Hf2C (space group P-3m1) by DFT-HSE06 -> calculated band gap 0.00 eV
Cd3Zn3S4Te2 (space group P3m1) by DFT-r2SCAN -> calculated smallest direct gap 0.871 eV
La2Ni2Al (space group Immm) by PBEsol+DMFT -> largest lasting moment of a d shell in the paramagnet 0.066 μB, largest instantaneous moment of a d shell 1.009 μB, mass enhancement of the quasiparticles 1.163
GaIn2B2N5 (space group Cm) by DFT-PBEsol -> elastic Debye temperature 574.3 K
CaSn2S3 (space group P-3m1) by SCAN (remark: doubtful: it includes the strain energy of another functional's geometry) -> formation energy -1.05 eV/atom
Lu (space group P6_3/mmc), +1% biaxial strain in the (11-20) plane by DFT-HSE06 -> density of states within about 0.2 eV of the Fermi level 1.590 states/eV per atom, mean Fermi velocity 3.104 10⁵ m/s, energy relative to the unstrained cell 1.347 meV/atom, mean in-plane stress, positive in tension 0.695 GPa
Al3InP2AsSb (space group P1) by PET-OMat-S (machine-learned potential) -> formation energy -0.38 eV/atom
Ag2Al2S2TeSe (space group P1) by DFT-PBEsol (remark: without LO-TO splitting) -> highest zone-center phonon frequency 419 cm-1
GaAl3BAs5 (space group R3m), -1.5% biaxial strain in the (0001) plane by PET-MAD-S 1.6 (machine-learned potential) -> volume 20.6 Å³/atom
GeSiCSn (space group Cc), at 5 GPa by r²SCAN+SOC -> volume 17.1 Å³/atom
LiIBr2 (space group R-3m) by DFT-PBEsol -> hole mass (harmonic mean over directions) 0.985 m_e, elastic constant C11 21.53 GPa, elastic constant C12 8.49 GPa, elastic constant C13 12.29 GPa, elastic constant C33 94.95 GPa
SnCN2 (space group P6_3/mmc) by vdW-DF-cx -> density of states within about 0.2 eV of the Fermi level 0.048 states/eV per atom
CeFeGe3 (space group I4mm) by DFT (LDA) (remark: doubtful: the average over energy may be far from the value at the Fermi level itself, and can even change the other way) -> density of states within about 0.2 eV of the Fermi level 1.053 states/eV per atom
Mn3Ge (space group I4/mmm), -0.5% biaxial strain in the (100) plane by DFT-PBEsol (remark: not the ground state; without LO-TO splitting) -> highest zone-center phonon frequency 322 cm-1
Ga3AlP2As2 (space group Amm2) by DFT-r2SCAN -> volume 21.5 Å³/atom
Sc4In2O (space group I4/mmm) by MACE-MPA-0 (machine-learned potential) -> bulk modulus 65 GPa
Ag3NbS3Se (space group R3m) by DFT-r2SCAN -> lowest optical phonon at the zone centre (negative if imaginary) 41.11 cm⁻¹, mean lattice thermal conductivity at 300 K 2.187 W/(m K), lattice thermal conductivity across the c axis at 300 K 2.099 W/(m K), lattice thermal conductivity along the c axis at 300 K 2.362 W/(m K), mean lattice thermal conductivity at 300 K with a single isotope of each element 2.191 W/(m K)
Ti2RuNiAl2 (space group P-6m2) by OFR2 -> density of states within about 0.2 eV of the Fermi level 0.733 states/eV per atom
CuAsS (space group P-3m1) by optPBE-vdW -> formation energy -0.17 eV/atom; vs observed: CuAsS (Pnma): formation enthalpy -64.3 kJ/mol (at 298 K, by electromotive force measurements)
SrMgO4 (space group C2) by WC -> mean electron effective mass 1.25 m_e
MgCN2 (space group P6_3/mmc) by DFT-PBEsol (remark: without LO-TO splitting) -> highest zone-center phonon frequency 2279 cm-1
ScZrRhCu (space group F-43m), at 12 GPa by r²SCAN+D3(BJ)-ATM -> calculated band gap 0.00 eV
Rh3Ga (space group Pm-3m) by DFT-HSE06 -> bulk modulus 241 GPa
Na2B2ZrO6 (space group R-3m) by DFT-r2SCAN -> hole mass (harmonic mean over directions) 1.702 m_e
ordered CdS0.2Se0.8 (space group R3m) by DFT (LDA) -> calculated smallest direct gap 0.586 eV
CdHg5S4Te2 (space group P3m1), +1% uniaxial strain along [11-20] by DFT-PBEsol (remark: without LO-TO splitting) -> highest zone-center phonon frequency 270 cm-1
MgLaPd2Ge2 (space group P-3m1) by DFT-r2SCAN -> lattice constant a 4.351 Å, lattice constant c 7.126 Å, density 7.408 g/cm³, mean distance to the nearest neighbour 2.695 Å
ZrCu5 (space group P6/mmm) by DFT-HSE06 -> density of states within about 0.2 eV of the Fermi level 0.641 states/eV per atom
LaPt2PdSi2 (space group P-3m1) by DFT-r2SCAN -> density of states within about 0.2 eV of the Fermi level 0.414 states/eV per atom, Drude plasma energy (mean over directions) 4.874 eV, Drude plasma energy (in the basal plane) 5.873 eV, Drude plasma energy (along c) 1.510 eV, resistivity times mean free path, ρλ (mean over directions) 16.18 10⁻¹⁶ Ω m², resistivity times mean free path, ρλ (in the basal plane) 11.29 10⁻¹⁶ Ω m²
Co6ZnGaSn4 (space group P6/mmm) by PBEsol+DMFT -> largest lasting moment of a d shell in the paramagnet 0.485 μB, largest instantaneous moment of a d shell 1.420 μB, mass enhancement of the quasiparticles 1.878
InGaB2N4 (space group Amm2), +3.6% uniaxial strain along [010], other dimensions held by DFT-PBEsol (remark: without LO-TO splitting) -> highest zone-center phonon frequency 903 cm-1
InGaBAlP4 (space group Pm), -3.6% uniaxial strain along [001] by DFT-r2SCAN -> volume 19.0 Å³/atom